DFT results

Within SevenNet-l3i5+D3(BJ) (machine-learned potential), tetragonal ZnSnO2 [I4mm, no. 107] is found to have an energy of formation of -1.26 eV/atom.

Within PBE, hexagonal ordered Hf0.5Zr0.5N [P-6m2, no. 187] (remark: doubtful) is found to have a mean Fermi velocity of 4.727 10⁵ m/s.

Pb2Nb2O7 [Fd-3m] was studied in PBEsol, where its mean electron mass equals 0.90 m_e.

CuPt-ordered GaInAs2 [R3m] was studied in PBE, where its volume equals 26.7 Å³/atom.

Within LDA, a sheet of NbSe2 (-1.5% biaxial strain in its plane) is found to have a lowest optical phonon at the zone centre (negative if imaginary) of 129.9 cm⁻¹.

tetragonal BaMnSn2 [I4/mmm, no. 139] was studied in PET-OMat-S (machine-learned potential), where its lowest optical phonon at the zone centre (negative if imaginary) equals 20.83 cm⁻¹.

orthorhombic BC2N [P2221, no. 17] (under biaxial strain of -1.6% in the (010) plane) was studied in PBEsol (remark: without LO-TO splitting), where its top optical phonon equals 1273 cm-1.

Within PBE, orthorhombic Na5LiS6 [Amm2, no. 38] (at a pressure of 0.5 GPa) (remark: without LO-TO splitting) is found to have a top optical phonon of 455 cm-1.

trigonal ordered W0.25Mo0.75N [P3m1, no. 156] (P3m1 atomic arrangement with 12% mixed pairs) was studied in MACE-MPA-0 (machine-learned potential), where its bulk modulus equals 434 GPa.

Within PBE, cubic Ni2ReSn [Fm-3m, no. 225] (keeping the Ni2MnSn lattice) is found to have a density of states within about 0.2 eV of the Fermi level of 0.988 states/eV per atom, a mean Fermi velocity of 2.403 10⁵ m/s, a spin polarisation near the Fermi level of -11.69 % and a largest spin moment on one atom of 1.041 μB.

Within PW91, cubic KLaFeBiO6 [F-43m, no. 216] is found to have a largest spin moment on one atom of 2.382 μB.

trigonal ordered Al0.5Ga0.5N [P3m1, no. 156] was studied in GW (G0W0 from PBEsol), where its calculated band gap equals 4.05 eV.

Within PBEsol, tetragonal TaRu2Al [P4/mmm, no. 123] is found to have a density of states within about 0.2 eV of the Fermi level of 0.239 states/eV per atom and a mean Fermi velocity of 4.553 10⁵ m/s.

Within LDA, orthorhombic ordered TiGa0.5Al0.5 [Pmm2, no. 25] is found to have an energy of formation of -0.48 eV/atom.

SnIn2GeO6 [R3] was studied in PBEsol, where its energy of formation equals -1.53 eV/atom.

rhombohedral ordered MnZr0.5Ti0.5O3 [R3, no. 146] ((0001) biaxial strain, ε∥ = +3.6%, ε⊥ = 0) was studied in HSE06 (remark: not the ground state), where its largest spin moment on one atom equals 4.581 μB.

Within LAK, Hf2InC MAX phase is found to have a calculated band gap of 0.00 eV. In the lab, it shows a band gap of 0 eV (211 MAX phase, a metal, no gap).

Within LDA, tetragonal NaBrF [I4/mmm, no. 139] (at a pressure of 4.5 GPa) is found to have a hole mass (harmonic mean over directions) of 0.857 m_e.

tetragonal Nb3NiZn [I4mm, no. 107] ([100] axis strained by +1.6%, remaining dimensions unchanged) was studied in PBE, where its density of states within about 0.2 eV of the Fermi level equals 0.703 states/eV per atom, its energy relative to the unstrained cell equals 2.222 meV/atom and its uniaxial stress, positive in tension equals 3.415 GPa.

Within PBE+SOC, SnHgSeTe [Pmm2] (+4.5% uniaxial strain along [010]) (remark: doubtful) is found to have an energy relative to the unstrained cell of 13.99 meV/atom.

MnNiSe2 [R-3m] was studied in PBEsol (remark: doubtful), where its net moment equals 0.77 μB/atom.

Within HSE06@PBE, orthorhombic ordered Mg0.25Cd0.75Se [Amm2, no. 38] is found to have a calculated band gap of 1.69 eV.

Within GW (G0W0 from PBE), rhombohedral Al2O3 [R3m, no. 160] (+2.4% [0001] uniaxial strain) is found to have a calculated band gap of 6.28 eV. Experiment gives unstrained Al2O3 (R-3c) a band gap of 8.8 eV.

Within r2SCAN, fluorite-type CoSi2 [Fm-3m] (remark: without LO-TO splitting) is found to have a top optical phonon of 348 cm-1.

Within PBE, monoclinic ordered Zr0.25Ti0.75O2 [Cm, no. 8] is found to have a calculated smallest direct gap of 2.614 eV.

Within PBE, tetragonal Cu3In3Sn2 [P4mm, no. 99] is found to have a volume of 20.9 Å³/atom.

Within PBEsol, Mg2GeSiP4 [I-4] (at 10 GPa) is found to have a calculated smallest direct gap of 0.271 eV.

hexagonal Hf3Cu4Ge2 [P-62m, no. 189] was studied in LDA, where its density of states within about 0.2 eV of the Fermi level equals 0.316 states/eV per atom.

Ti8C5 [R-3m] was studied in PBE, where its volume equals 12.4 Å³/atom.

rock-salt RbH [Fm-3m] was studied in PBEsol, where its volume equals 25.8 Å³/atom. Experimentally, it has a volume of 27.50 Å³/atom (diffraction).

Within MS2, ZrNb2N3 [I4/mmm] (remark: doubtful: it includes the strain energy of another functional's geometry) is found to have an energy of formation of -1.34 eV/atom.

tetragonal ordered Cd1.5Hg1.5P2 [P-42m, no. 111] was studied in PBEsol (remark: doubtful: it includes the strain energy of another functional's geometry), where its energy of formation equals 0.30 eV/atom.